We ran MACE-MPA-0+D3(BJ) (machine-learned potential) on GaInSSe (P6$_3$mc, No. 186) (remark: without LO-TO splitting) and found that its ω$_{max}$(Γ) is 286 cm⁻¹.
When As$_2$BiSn (R3m, No. 160) is calculated with rVV10 (remark: doubtful: the cell is unstable against strain in DFT), the elastic stiffness constant C$_{11}$ is 66.62 GPa, the elastic stiffness constant C$_{12}$ is 32.02 GPa, the elastic stiffness constant C$_{13}$ is 18.27 GPa, the elastic stiffness constant C$_{33}$ is 40.22 GPa and the elastic stiffness constant C$_{44}$ is -13.67 GPa.
Measurements on Cu2O (Pn-3m) find a formation enthalpy of -169 kJ/mol (298 K). We ran N12 on Cu$_2$O (Imma, No. 74) (remark: doubtful: it includes the strain energy of another functional's geometry) and found that its formation energy is -0.26 eV per atom.
When Ba$_3$Ga$_2$Ge$_2$ (Immm, No. 71) (-1.2% (001) biaxial strain) is calculated with PBEsol, the cell volume per atom is 29.8 Å³/atom.
We ran PBEsol+D3(BJ) on Ag$_2$CdGeS$_3$Se (Cm, No. 8) and found that its average electron effective mass is 0.07 m0.
We ran PET-MAD-S 1.6 (machine-learned potential) on In3B2As4Sb (Cm) and found that its lowest optical-branch frequency at the BZ center (negative for an imaginary mode) is 47.54 cm⁻¹.
When Ca$_3$Ni$_8$Sn (R3m, No. 160) (under an applied pressure of 5 GPa) is calculated with r2SCAN, the cell volume per atom is 14.0 Å³/atom.
When AgCu$_3$O$_4$ (P2, No. 3) is calculated with HSE06 (remark: doubtful: it includes the strain energy of another functional's geometry), the energy relative to the Fmmm ordering is 42.43 meV per atom.
We ran r2SCAN on AlGaS$_2$ (I4/mcm, No. 140) and found that its calculated bandgap energy is 0.36 eV.
When Cl$_3$CoIMg (P1, No. 1) is calculated with LDA (remark: doubtful: it includes the strain energy of another functional's geometry), the formation energy is -1.08 eV per atom.
When C20H8S2 (P21/c) is measured, a = 9.659, b = 4.373 Å (single crystal, 173 K, single-crystal X-ray diffraction, on the paper's own axes). We ran HSE06+D3 on C20H8S2 (P21/c) (at 4 GPa) and found that its length of lattice vector a is 9.447 Å, its b lattice parameter is 3.680 Å, its unit cell dimension c is 17.52 Å, its crystal density is 1.909 g cm⁻³, its average distance from each atom to its closest neighbor is 1.243 Å and its min. S–1NN distance is 1.749 Å.
We ran MACE-MPA-0 (machine-learned potential) on Ca2ScRuO6 (C2/m) and found that its compression modulus is 150 GPa.